formula; space group; case; method; remark; result; experiment
Pb8S3Se5; Pm; -; rev-vdW-DF2; -; "shortest center-to-vertex distance in the Pb coordination polyhedron 2.981 Å; d_max from Pb to its first coordination shell 3.129 Å"; -
ScRuGe2; Fm-3m; -; r2SCAN; -; "D_calc 7.655 g cm⁻³; average nearest-neighbor distance 2.738 Å; a 6.323 Å; ⟨d⟩ from the Ge site to its 8 NNs 2.738 Å"; -
SiGe; Pmma; +2.4% uniaxial strain along [001]; GFN1-xTB (tight binding); -; "strain-induced change in total energy 3.227 meV atom⁻¹; stress along the uniaxial loading direction (positive for tension) 1.904 GPa"; -
Cu5Co3; Im-3m; -; PBEsol; without LO-TO splitting; highest-frequency Γ mode without LO–TO splitting 290 1/cm; -
cuprite-type Ag2O; -; -; LDA; -; volume per atom 17 A^3/atom; volume 17.98 Å³/atom (diffraction)
TlSbPF; R3m; +1.5% uniaxial deformation along [1-100]; rev-vdW-DF2; -; "a 3.905 Å; D_calc 6.572 g cm⁻³; average nearest-neighbor distance 2.610 Å; shortest center-to-vertex distance in the F coordination polyhedron 2.586 Å; d_max from F to its first coordination shell 2.593 Å; average Poisson strain -0.824 %"; -
rutile HfO2; P42/mnm; -; PET-OMat-S (machine-learned potential); without LO-TO splitting; highest-frequency Γ mode without LO–TO splitting 775 1/cm; HfO2 (monoclinic, P21/c): highest zone-centre phonon 774 cm⁻¹ (highest Raman-active mode, Raman spectroscopy)
coesite (SiO2); C2/c; -; PBEsol; -; "a 7.201 Å; lattice constant b 12.49 Å; c 7.182 Å; D_calc 2.838 g cm⁻³; average nearest-neighbor distance 1.628 Å; β (conventional cell) 119.5 degrees"; a = 7.143, c = 12.36 Å (coesite, 296 K, monoclinic setting with gamma = 120 deg, X-ray diffraction, on the paper's own axes), density 2270 kg/m³ (α tridymite)
La2CuP2Se; P-6m2; -; PBEsol; -; calculated electronic band gap 0.0 eV; -
L12 Cu3Ag; -; -; AM05; doubtful; average vF 8.846 10⁵ m/s; -
CuAu-ordered Ga2SbAs; P-4m2; -; r2SCAN; -; volume per atom 26 A^3/atom; -
Zn4SbB3O10; Cm; lattice fixed to that of Cd4SbB3O10; PBE+D4; -; hole effective mass (harmonic mean over directions) 2.646 m_0; -
Ti3MoSi2C6; C2; +1% biaxial strain in the (001) plane; r2SCAN; -; "a 10.35 Å; lattice constant b 4.622 Å; c 6.495 Å; D_calc 4.157 g cm⁻³; average nearest-neighbor distance 1.948 Å; shortest center-to-vertex distance in the Mo coordination polyhedron 1.993 Å"; -
HfTaN2; Amm2; +1% uniaxial deformation along [001]; PBEsol; -; volume per atom 11 A^3/atom; -
Pb2RuTaO6; Pmm2; -; rev-vdW-DF2; -; "density of states N(E) averaged over approximately EF ± 0.2 eV 0.308 states/eV per atom; spin polarization near EF -45.29 %; maximum spin magnetic moment on a single atom 0.687 μB"; -
AlP; P-6m2; -; RPBE; doubtful: it includes the strain energy of another functional's geometry; energy relative to wurtzite 515.1 meV atom⁻¹; -
SnPbTe2; P4/nmm; -; r2SCAN; -; calculated electronic band gap 0.6 eV; -
Sn4Ge3C; P-43m; uniaxial ε_[111] = +2.4%, ε⊥ = 0; PBEsol; -; calculated electronic band gap 0.0 eV; -
Zn2SSe; P3m1; +2% (0001) biaxial strain, out-of-plane dimension fixed; mBJ; -; hole effective mass (harmonic mean over directions) 0.645 m_0; -
Al2ZnSnO6; P-6m2; -; rigid-ion Morse (force field); -; volume per atom 11 A^3/atom; -
ScSi2NbO8; I-4m2; -; PBE; -; "a 6.550 Å; c 5.967 Å; D_calc 4.177 g cm⁻³; average nearest-neighbor distance 1.720 Å; shortest center-to-vertex distance in the Nb coordination polyhedron 2.058 Å; d_max from Nb to its first coordination shell 2.198 Å"; -
Ga5AlAs5Sb; P3m1; -; PBEsol; -; incompressibility 65 GPa; -
Al8AsPSb6; Amm2; sheared by +3.6% between the [001] and [100] axes; r2SCAN; -; "average nearest-neighbor distance 2.542 Å; shortest center-to-vertex distance in the P coordination polyhedron 2.397 Å; d_max from P to its first coordination shell 2.458 Å"; -
TiTaW6; Pmmm; biaxial ε∥ = -0.8%, (001) plane; EAM (force field); -; "strain-induced change in total energy 2.818 meV atom⁻¹; average of the two in-plane principal stresses (tension taken as positive) -3.480 GPa"; -